Computed values

| compound | space group | system | method | remark | result | lab value |
|---|---|---|---|---|---|---|
| Sc4ZrRh | P4/mmm | - | r²SCAN+SOC | - | formation energy -0.32 eV atom⁻¹ | - |
| titanium iron cobalt silicide TiFeCoSi | #216 | (001) in-plane biaxial strain of -0.75% | MACE-MPA-0 (machine-learned potential) | - | lowest optical-branch frequency at the BZ center (negative for an imaginary mode) 243.2 cm-1 | - |
| niobium zirconium tantalum silicide NbZrTa<sub>2</sub>Si<sub>2</sub> | #107 | - | hybrid DFT (HSE06) | without LO-TO splitting | highest-frequency Γ mode without LO–TO splitting 407 cm-1 | - |
| Ag<sub>2</sub>NaAsSe<sub>4</sub> | #82 | at the lattice parameters of Ag<sub>2</sub>CuAsSe<sub>4</sub> | DFT (r2SCAN) | - | calculated direct band gap 0.737 eV | - |
| SrCa2PbTe4 | P2/m | - | DFT (r2SCAN) | - | formation energy -1.59 eV atom⁻¹ | - |
| strontium zinc oxide SrZnO<sub>2</sub> | #166 | (10-10) in-plane biaxial strain of +2% | PBEsol+U | - | static ε<sub>r</sub> 7.4 | - |
| cesium beryllium phosphide Cs<sub>4</sub>BeP<sub>2</sub> | #166 | - | BEEF-vdW | - | calculated direct band gap 1.136 eV | - |
| CdI2-type HfS<sub>2</sub> | - | P = 2 GPa | PET-OMAD-S+D3(BJ) (machine-learned potential) | without LO-TO splitting | highest-frequency Γ mode without LO–TO splitting 346 cm-1 | HfS2 (1T, P-3m1) at ambient pressure: highest zone-centre phonon 340.2 cm⁻¹ (300 K, Raman scattering) |
| intermetallic Sc<sub>2</sub>AlIn | #225 | - | DFT (LDA) | without LO-TO splitting | highest-frequency Γ mode without LO–TO splitting 257 cm-1 | - |
| cyclohexasulfur (S) | - | P = 2 GPa | HISS | - | calculated direct band gap 3.610 eV | - |
| AgAlSiTe<sub>2</sub>Se<sub>2</sub> | #5 | - | hybrid DFT (HSE06) | doubtful: it includes the strain energy of another functional's geometry | mixing energy relative to AgAlSiTe<sub>4</sub> and AgAlSiSe<sub>4</sub> in the I-4 structure 11.11 meV atom⁻¹ | - |
| lithium lanthanum silver iodide Li<sub>2</sub>LaAgI<sub>6</sub> | #164 | - | vdW-DF3-opt1 | doubtful | hole conductivity effective mass (directional harmonic mean) 2.046 m0 | - |
| Ga3BiSeTe5 | Cm | - | r²SCAN+SOC | doubtful: the gap is so narrow that the bands may be crossed or inverted | calculated band gap 0.13 eV | - |
| CdZn<sub>3</sub>S<sub>2</sub>Se<sub>2</sub> | #160 | at the lattice parameters of MgZn<sub>3</sub>S<sub>2</sub>Se<sub>2</sub> | DFT (r2SCAN) | - | static ε<sub>r</sub> 9.1 | - |
| YLuTaAsO<sub>8</sub> | #119 | - | DFT (r2SCAN) | - | electron effective mass 0.55 m0 | - |
| CsAgBr2 | R-3m | - | DFT (PBEsol) | without LO-TO splitting | highest-frequency Γ mode without LO–TO splitting 121 cm-1 | - |